Ti3ZrSi4 (space group Pmmm)
functional: PBE
E$_{form}$: -0.5 eV/atom

Ge$_{2}$ScSb$_{3}$Te$_{4}$Se$_{4}$ (space group Cm)
functional: PBEsol
E$_{form}$: -0.3 eV/atom

Ti$_{2}$W$_{2}$MoS$_{10}$, two-dimensional crystal
functional: optB88-vdW
remark: doubtful: it includes the strain energy of another functional's geometry
E$_{form}$: -1.1 eV/atom

RbKAl$_{2}$F$_{8}$ (space group Cmmm)
functional: PBEsol
E$_{form}$: -3.4 eV/atom

Na$_{2}$PtSi$_{2}$ (space group P$\bar{3}$m1)
functional: r2SCAN
E$_{form}$: 0.0 eV/atom

RuCo (space group R$\bar{3}$m)
functional: PBEsol
remark: not the ground state
E$_{form}$: 0.2 eV/atom

ScGe2SbTe5 (space group P3m1)
functional: WC
remark: doubtful: it includes the strain energy of another functional's geometry
E$_{form}$: -0.4 eV/atom

HfWO$_{4}$ (space group Pc)
functional: PBE
E$_{form}$: -2.5 eV/atom

NiRu3Si8 (space group Pm-3m)
functional: BLYP
remark: doubtful: it includes the strain energy of another functional's geometry
E$_{form}$: -0.1 eV/atom

Al$_{2}$B$_{4}$N$_{3}$P$_{3}$ (space group Cm)
functional: PBE+D4
remark: doubtful: it includes the strain energy of another functional's geometry
E$_{form}$: -0.6 eV/atom

Tl$_{2}$In$_{2}$IClBr$_{2}$ (space group P4mm)
functional: LDA
E$_{form}$: -0.8 eV/atom

spinel MgNi$_{2}$O$_{4}$, ferromagnetic order
functional: LDA
remark: doubtful: it includes the strain energy of another functional's geometry
E$_{form}$: -1.5 eV/atom

ordered Ru$_{2}$Si$_{0.5}$Ge$_{0.5}$ (space group P$\bar{6}$m2)
functional: r2SCAN
remark: doubtful: it includes the strain energy of another functional's geometry
E$_{form}$: 0.0 eV/atom

InGa3N4 (space group P3m1)
functional: PBE
E$_{form}$: -0.3 eV/atom

TaW$_{3}$Si$_{8}$ (space group C2/m)
functional: PBE
E$_{form}$: -0.4 eV/atom

NbMoN$_{2}$ (space group P3m1)
functional: PET-OMat-S (machine-learned potential)
E$_{form}$: -0.7 eV/atom

Sn$_{8}$S$_{2}$Se$_{3}$Te$_{3}$ (space group Pmm2)
functional: PBE
E$_{form}$: -0.3 eV/atom

YSc$_{2}$In$_{2}$N$_{5}$ (space group R3m)
functional: PBE
E$_{form}$: -1.0 eV/atom

Sn2ZrTiO6 (space group P4mm)
functional: r2SCAN
E$_{form}$: -2.6 eV/atom

FeCoAs$_{2}$O$_{8}$ (space group C2)
functional: PBE+U
E$_{form}$: -1.5 eV/atom

MnNiP$_{2}$ (space group P$\bar{3}$m1)
functional: PBEsol
E$_{form}$: -0.5 eV/atom

RuPt$_{2}$NiGe$_{4}$ (space group Pm)
functional: PBEsol
E$_{form}$: -0.4 eV/atom

PbCdSeTe (space group P3m1)
functional: r2SCAN
remark: doubtful: it includes the strain energy of another functional's geometry
E$_{form}$: -0.5 eV/atom

CoPdNi$_{2}$Ge$_{4}$ (space group Pm)
functional: r2SCAN
remark: doubtful: it includes the strain energy of another functional's geometry
E$_{form}$: -0.3 eV/atom

LiCuV2O4 (space group Imma, #74)
functional: PBE+U
E$_{form}$: -2.0 eV/atom

MoO$_{3}$-II (space group P2$_{1}$/m)
functional: LDA
E$_{form}$: -2.1 eV/atom
experimental value: MoO3 (Pnma): formation enthalpy -745.3 kJ/mol (298 K, Kubaschewski thermochemical tables)

SrTi2ZrO6 (space group P4/mmm)
functional: r2SCAN
E$_{form}$: -3.1 eV/atom

LaYAl2O6 (space group I-42m)
functional: revTPSS
remark: doubtful: it includes the strain energy of another functional's geometry
E$_{form}$: -3.4 eV/atom

ZrWO$_{5}$ (space group Amm2)
functional: PBE
E$_{form}$: -2.6 eV/atom

Ga$_{2}$PI (space group R3m)
functional: rSCAN
remark: doubtful: it includes the strain energy of another functional's geometry
E$_{form}$: -0.2 eV/atom

TiVRe (space group Imma)
functional: PET-OMAD-S (machine-learned potential)
E$_{form}$: -0.2 eV/atom

KTlMnO$_{2}$ (space group Ama2)
functional: PBE+U
E$_{form}$: -1.3 eV/atom